HSE predicts that NbSi4N7 (F-43m) has a theoretical energy band gap of 2.35 eV.
r²SCAN predicts that monoclinic SbO2 (antimony(III,V) oxide) (Cc, monoclinic) has a theoretical energy band gap of 2.53 eV. In experiments on SbO2 (Pna21), the band gap is 3.26 eV (powder, UV-vis absorption at room temperature).
HSE gives orthorhombic Ba5Re3O11 (Immm, orthorhombic) a theoretical energy band gap of 1.95 eV.
r²SCAN gives monoclinic CaLaMgTaO6 (P21, monoclinic) a theoretical energy band gap of 4.82 eV.
GW (G0W0@r²SCAN) predicts that AgHgF2 (I4/mmm) has a theoretical energy band gap of 1.43 eV.
r²SCAN+rVV10 gives CdAlGeAs3 (C2) a theoretical energy band gap of 0.62 eV.
r²SCAN+rVV10 predicts that orthorhombic Bi3GaSe6 (Pnma, orthorhombic) has a theoretical energy band gap of 1.34 eV.
HSE predicts that tetragonal Ag2Ti(BF4)F7 (P-4, tetragonal) has a theoretical energy band gap of 2.63 eV.
r²SCAN gives tetragonal La6NbNi (P4/nmm, tetragonal) a theoretical energy band gap of 0.00 eV.
r²SCAN gives monoclinic VWN3 (P21/c, monoclinic) a theoretical energy band gap of 0.00 eV.
r²SCAN predicts that cubic MgPt (P213, cubic) has a theoretical energy band gap of 0.00 eV.
r²SCAN gives rhombohedral Ca2Pd3Ge (R-3m, rhombohedral) a theoretical energy band gap of 0.00 eV.
r²SCANh predicts that cubic Zr3WN6 (Ia-3, cubic) has a theoretical energy band gap of 1.88 eV.
r²SCAN predicts that monoclinic Zn3Fe2GeS8 (Pc, monoclinic) has a theoretical energy band gap of 1.32 eV.
r²SCAN predicts that rhombohedral GaTi3N4 (R3m, rhombohedral) has a theoretical energy band gap of 0.00 eV.
r²SCAN gives Cu3GaO6 (R3) a theoretical energy band gap of 0.76 eV.